First-principles data

crystal & symmetry & case & method & volume [Å³ per atom] & measured \\
\hline
CrMn2Se3 & C2/m & - & MACE-MPA-0 (machine-learned potential) & 19.5 & - \\
monoclinic Hf2 N7 Ti5 & C2/m, #12 & C2/m atomic arrangement with 48% mixed pairs & GFN1-xTB (tight binding) & 9.4 & - \\
1T-SnSe$_2$ & - & uniaxially strained by +3% along [1$\bar{1}$00] & PBE+D3 & 26.8 & unstrained SnSe2 (P-3m1): volume = 25.74 Å³/atom (diffraction) \\
LiNbO3-type MnTiO$_3$ & - & - & DFT (PBEsol) & 10.4 & MnTiO3 (R-3): volume = 10.89 Å³/atom (diffraction) \\
rhombohedral Al2 As1 Sb1 & R3m, #160 & - & r²SCAN+rVV10 & 25.9 & - \\
monoclinic Cd1 S2 Zn1 & Pm, #6 & ε$_{biax}$ = -0.75% in the (001) plane & Stillinger-Weber (force field) & 22.0 & - \\
HfNb2N3 & P4/mmm & at 3 GPa & PET-OMAD-S (machine-learned potential) & 10.7 & - \\
tetragonal Nb$_5$Ge$_3$ & - & - & DFT (PBE) & 16.9 & - \\
tetragonal Al1 Ga1 Pd1 Pt1 & P4mm, #99 & - & DFT (PBE) & 15.0 & - \\
orthorhombic Nb1 Si2 V1 & Pmmm, #47 & - & DFT (PBEsol) & 14.2 & - \\
tetragonal Au6 Hf1 In6 Zr3 & I$\bar{4}$2m, #121 & ε$_{biax}$ = -0.8% in the (001) plane & PET-OMat-S (machine-learned potential) & 20.4 & - \\
cubic Co3 Ni1 Si8 & Pm$\bar{3}$m, #221 & at 4 gigapascals & DFT (PBE) & 12.6 & - \\
trigonal Hf1 N3 Nb1 Zr1 & P3m1, #156 & - & PET-OMat-S (machine-learned potential) & 11.6 & - \\
β-MgCl$_2$ & - & ε$_{biax}$ = +0.5% in the (0001) plane & r²SCAN+D3(BJ) & 22.2 & unstrained MgCl2 (P-3m1): volume = 22.68 Å³/atom (diffraction) \\
rhombohedral Fe4 Ni1 & R$\bar{3}$m, #166 & at 4.5 gigapascals & DFT (PBE) & 10.7 & - \\
tetragonal Au2 Se4 Sr1 & I4$_1$/a, #88 & - & SevenNet-0 (machine-learned potential) & 27.4 & - \\
trigonal Ga4 In4 S1 Se7 & P3m1, #156 & at 8 gigapascals & PET-OMAD-S+D3(BJ) (machine-learned potential) & 21.4 & - \\
trigonal B1 Ga1 P2 & P3m1, #156 & uniaxially strained by -2% along [0001] & PET-MAD-S 1.6 (machine-learned potential) & 15.5 & - \\
C15 CaPt2 & Fd-3m & at 1.5 GPa & r2SCAN meta-GGA & 18.6 & - \\
hexagonal Co3 Ge2 Si1 Ti3 & P$\bar{6}$2m, #189 & ε$_{biax}$ = -1% in the (0001) plane & MACE-MPA-0 (machine-learned potential) & 13.4 & - \\
hexagonal Re1 S1 Se1 & P6$_3$mc, #186 & - & PBE+D3(BJ) & 17.8 & - \\
WReSe2Te2 & P3m1 & - & rev-vdW-DF2 & 22.6 & - \\
monoclinic Al1 Mo2 W1 & P2/m, #10 & ε$_{biax}$ = -1.6% in the (100) plane & EAM (force field) & 16.1 & - \\
Hf2SnSiO8 & I-4m2 & - & DFT (PBEsol) & 11.9 & - \\